DFT results

orthorhombic Li4Ca2ThAs4 (Immm, #71) by r2SCAN → mean atomic volume 20 Å³ per atom
monoclinic KFeCrS3 (P2_1/m, #11) by r2SCAN → mean atomic volume 21 Å³ per atom
Ti6CoRh5 (Cmmm) by r2SCAN → mean atomic volume 15 Å³ per atom
cubic DySb (Pm-3m, #221) by r2SCAN+rVV10 → mean atomic volume 27 Å³ per atom [measured: DySb (Fm-3m): volume 29.12 Å³/atom (diffraction)]